| Compound | Space group | System | Theory | Result | observed |
|---|---|---|---|---|---|
| SrRuO3 (monostrontium ruthenate) | I4/mcm | iridium replacing ruthenium (IrRu), sublattice concentration 1/8 | r²SCAN | density of states within about 0.4 eV of the Fermi level 0.302 states/eV per atom; spin polarisation near the Fermi level -72.84 %; net spin moment of the cell 15.03 μB; largest spin moment on one atom 1.320 μB | - |
| ScNi2Al3 | P6_3/mmc | neutral missing aluminum atom (VAl) (4-fold site), 48-atom host supercell | LDA | density of states within about 0.4 eV of the Fermi level 0.434 states/eV per atom | - |
| Hf2In | P2_1/m | - | OFR2 | density of states within about 0.4 eV of the Fermi level 0.753 states/eV per atom | - |
| Li2PdSb | F-43m | neutral missing antimony atom (VSb), 32-atom host supercell | WC | density of states within about 0.4 eV of the Fermi level 0.326 states/eV per atom | - |
| Sn3Ge2 | Cm | - | LDA | density of states within about 0.4 eV of the Fermi level 0.123 states/eV per atom | - |
| Ti2Pd3 | C2/m | magnesium replacing palladium (MgPd) (next to 7 Pd and 5 Ti), sublattice concentration 1/18 | PBEsol | density of states within about 0.4 eV of the Fermi level 0.976 states/eV per atom | - |
| La4InCl5 | P-1 | neutral chlorine self-interstitial (Cl_i), 30-atom host supercell | HSEsol | density of states within about 0.4 eV of the Fermi level 0.310 states/eV per atom | - |
| La5CSe4 | I4 | P substituting for Se, 1 in 12 | rev-vdW-DF2 | density of states within about 0.4 eV of the Fermi level 0.406 states/eV per atom | - |
| UAsTe | P4/nmm | - | r²SCAN | density of states within about 0.4 eV of the Fermi level 1.012 states/eV per atom; spin polarisation near the Fermi level 82.19 %; largest spin moment on one atom 2.423 μB | UAsTe (I4/mmm): ordered moment = 1.59 μB (for U, at liquid helium temperature, by neutron diffraction) |
| Tc2P3 | C2/m | neutral missing phosphorus atom (VP) (site 3 of 3), 30-atom host supercell | r2SCAN+rVV10 | density of states within about 0.4 eV of the Fermi level 0.400 states/eV per atom | - |
| Zr4GaSi | P4/mcc | - | HSE06 | density of states within about 0.4 eV of the Fermi level 0.613 states/eV per atom | - |
| Fe7GaN2 | Fm-3m | - | r²SCAN | density of states within about 0.4 eV of the Fermi level 0.681 states/eV per atom; spin polarisation near the Fermi level -68.55 %; largest spin moment on one atom 3.146 μB | - |
| Mg14YSn | P-6m2 | neutral Sn-on-Mg antisite (next to 12 Mg), 32-atom cell | AM05 | density of states within about 0.4 eV of the Fermi level 0.526 states/eV per atom | - |
| BaIr | Pnma | - | r²SCAN | density of states within about 0.4 eV of the Fermi level 0.523 states/eV per atom | - |
| Co2AlSi2 | P-3m1 | scandium replacing aluminum (ScAl), sublattice concentration 1/9 | optB88-vdW | density of states within about 0.4 eV of the Fermi level 0.348 states/eV per atom | - |
| PtAg3 | Pm-3m | zinc replacing silver (ZnAg), sublattice concentration 1/24 | r²SCAN | density of states within about 0.4 eV of the Fermi level 0.257 states/eV per atom | - |